Computed values

monoclinic Ga₂S₃ was studied in HSE06, where its calculated band gap equals 2.93 eV. Experiment gives Ga2S3 (Cc) a band gap of 3.05 eV (monoclinic, single crystal, 300 K, thermoreflectance).
Within r2SCAN, Al₈Mn₂Li [P2₁/c] is found to have a magnetic moment of 0.00 μB per atom.
Within PBEsol, Ti3TlN [Pm-3m] (wavelength: 633, thickness: 10) is found to have a yellowness b* of -2, a chroma C* of 5, a share of sunlight that a flat surface absorbs of 46 %, a transmittance of daylight through a film 10 nm thick of 14 %, a width of the hyperbolic range of photon energy of 0.00 eV and a contrast of the reflectance between polarisations at 633 nm of 0 points.
Within AMSET (on HSE06's bands), Bi2Se2S [Pnma] is found to have a mobility of electrons in the photodiode of 35.3 cm²/(V s) and a mobility of holes in the photodiode of 12.5 cm²/(V s).
sulvanite-type Cu3TaS4 [P-43m] was studied in r2SCAN, where its volume equals 20.7 Å³ per atom.
Within HSE06, HfY₂O₅ [Cmcm] is found to have a lattice thermal conductivity along a at 300 K by the Boltzmann equation in HSE06 of 11.99 W/(m K), a lattice thermal conductivity along b at 300 K by the Boltzmann equation in HSE06 of 8.10 W/(m K), a lattice thermal conductivity along c at 300 K by the Boltzmann equation in HSE06 of 12.78 W/(m K), a free path beyond which half of the heat is carried at 300 K by the Boltzmann equation in HSE06 of 61.3 nm, a mean lattice thermal conductivity with one isotope of each element at 300 K by the Boltzmann equation in HSE06 of 10.98 W/(m K) and a share of the heat-carrying phonons' scattering that is by four-phonon collisions at 300 K by the Boltzmann equation in HSE06 of 5.0 %.
Tm12Fe3In2 [I4/mmm] was studied in r2SCAN, where its formation energy equals -0.19 eV per atom.
Within r2SCAN+rVV10, InAuMgSe₃ [Cm] is found to have a density of 5.88 g/cm³, an energy above competing phases of 108 meV/atom and a cohesive energy of 3.42 eV/atom.
Within r2SCAN, inverse perovskite Ba3PbO [Pm-3m] is found to have a formation energy of -1.61 eV per atom.
Within HSE06, Fe₂BaOS₂ [Pmmn] is found to have a calculated band gap of 2.49 eV.
The (10-10) surface of Hf6NiSb2 [P-62m] (no spin) was studied in r2SCAN, where its work function equals 4.10 eV.
In₃YN₄ [Cm] (temperature: 300) was studied in HSE06, where its lattice thermal conductivity along c at 300 K by the Boltzmann equation in HSE06 equals 42.81 W/(m K).